Calculated properties

r2SCAN predicts that Eu₂OsH₆ [Fm-3m] has an average volume per atom of 11.7 A^3/atom.

In the lab, PbI2 (P-3m1) shows a formation enthalpy of -175.48 kJ/mol (298 K). r2SCAN+rVV10 gives PbI₂ (lead iodide) [Pa-3] a formation enthalpy of -0.69 eV per atom.

r2SCAN+rVV10 predicts that AgPbSF [P63mc] has an average volume per atom of 21.1 A^3/atom.

r2SCAN+rVV10 predicts that Ca₃Co₂O₅Br₂ [I4/mmm] has an average volume per atom of 15.2 A^3/atom.

When Ti3SiC2 (P63/mmc) is measured, the density is 4.53 g/cm³ (ceramic). PBE predicts that Ti₃SiC₂ (titanium silicon carbide) [P6₃/mmc] has a density of 4.48 g/cm³, a decomposition energy (negative if stable) of -25 meV per atom, an E_coh of 6.86 eV per atom and a DOS at the Fermi level of 0.36 per eV per atom.

HSE06 gives AlTaO₄ (aluminum tantalate) [C2/m] a magnetization M of 0.00 μB per atom.

a constant relaxation time in r2SCAN with spin-orbit coupling predicts that CsSn [P4₂/nmc] (temperature: 300, doping: 20) has a thermopower at 300 K for electron doping of 10²⁰ cm⁻³ within the constant scattering time approximation of -183 uV/K and a thermopower at 300 K for hole doping of 10²⁰ cm⁻³ within the constant scattering time approximation of 335 uV/K.

r2SCAN predicts that K₃AlC₆ [Pm-3m] has a magnetization M of 0.00 μB per atom.

r2SCAN predicts that BaMg2FeH6 [P-3m1] has a density of 3.34 g/cm³ and an E_coh of 2.66 eV per atom.

r2SCAN+U predicts that BaPbCo2O6 [P312] has a formation enthalpy of -1.56 eV per atom.

Experiment gives AlPO4 (P3121) a volume of 12.86 Å³/atom (diffraction). r2SCAN gives AlPO₄ (aluminum phosphate) [I-4] an average volume per atom of 19.9 A^3/atom.

DD-r2SCANH with spin-orbit coupling predicts that Zn₂GaPN₄ [I-42m] has a theoretical bandgap energy of 3.88 eV.

G0W0@r2SCAN gives CsGeH₃ [P2₁/m] a theoretical direct–fundamental quasiparticle gap difference (G₀W₀, electron–hole interaction neglected) of 0.25 eV.

r2SCAN+U+rVV10 predicts that TiCl₂F [I4₁md] (remark: the magnetic order is undecided) has a magnetization M of 0.25 μB per atom.

PBE gives SrNi₃Rh₂Sb₃ [Cmcm] an average volume per atom of 19.3 A^3/atom.

r2SCAN predicts that Ti₆BeAs₂ [P-62m] has a magnetization M of 0.00 μB per atom.